Simulation summary

* ordered Cd0.5Zn0.5O in P-4m2, no. 115: PBE volume per atom 15 Å³/atom
* ordered Mg0.5Zn0.5SnO2 in P4/nmm, no. 129, under 4 GPa: LDA calculated energy band gap 1.2 eV
* HfAsI in P3m1, -2% biaxial strain in the (0001) plane: GLLB-SC calculated minimum direct band gap 2.221 eV
* CuAlCl4 in P2/m, +1.2% uniaxial strain along [100]: PBE+D3(BJ) electron effective mass 0.47 m₀
* GaSc2BN4 in Pmm2: rev-vdW-DF2 calculated density 3.361 g cm⁻³, mean nearest-neighbour (NN) spacing 1.758 Å, a-axis lattice constant 3.040 Å, cell parameter along the b axis 6.255 Å, lattice constant c 5.884 Å, average distance from the Sc site to its 3 nearest neighbors 2.028 Å
* AuVO4 in C2/c, no. 15: r²SCAN maximum site-projected spin moment 0.000 Bohr magnetons
* CaIn2Al2 in Imm2, no. 44: PBE density of states within about 0.2 eV of the Fermi energy 0.302 states/eV per atom
* BaAlSi in P-6m2, no. 187, -0.5% (0001) biaxial strain: r2SCAN+D3(BJ) density of states within about 0.2 eV of the Fermi energy 0.460 states/eV per atom, mean Fermi velocity ⟨vF⟩ 4.958 10⁵ m/s, strain-induced change in total energy 0.615 meV per atom, half-trace of the in-plane stress tensor (compression negative) -0.754 GPa
* Co3As4O14 in P-1, no. 2: r²SCAN calculated band gap on the k-point mesh, which may exceed the true gap (0 if below 0.1 eV) 0.00 eV
* InAsO4 in Cmmm, no. 65: MACE-MPA-0 (machine-learned potential) volume per atom 12 Å³/atom
* MgCdGa4O8 in F-43m: PBEsol (remark: doubtful) directionally averaged hole effective mass (harmonic mean) 3.066 m₀
* InGaAlP3 in Imm2: PBEsol calculated energy band gap 1.4 eV
* zinc-blende HgTe: PBEsol GH 14.17 GPa, VRH Young's modulus 38.28 GPa, C11 53.14 GPa, C12 37.43 GPa, C44 21.02 GPa, VRH Poisson's ratio 0.350 [measured: shear modulus = 14.7 GPa, Young's modulus = 39.4 GPa (290 K, Hill average from single-crystal stiffnesses), C11 = 53.86 GPa (single crystal, 290 K, ultrasonic), C12 = 36.76 GPa (single crystal, 290 K, ultrasonic), C44 = 21.1 GPa (zinc blende, 300 K), Poisson's ratio = 0.344 (isotropic average of measured elastic constants)]
* BCl3 in P63/m, no. 176: r²SCAN volume per atom 24 Å³/atom [measured: volume = 26.21 Å³/atom (diffraction)]
* Rb2PtF6 in P-3m1, no. 164: PBE a-axis lattice constant 6.092 Å, lattice constant c 4.990 Å, calculated density 4.971 g cm⁻³, mean nearest-neighbour (NN) spacing 2.213 Å, d_min(Rb–first shell) 3.068 Å, maximum first-shell bond length around rubidium 3.116 Å [measured: a = 5.96, c = 4.83 Å (trigonal)]
* SnIn in C2/m, no. 12: PBEsol a-axis lattice constant 5.780 Å, cell parameter along the b axis 3.338 Å, lattice constant c 5.683 Å, calculated density 7.518 g cm⁻³, mean nearest-neighbour (NN) spacing 3.295 Å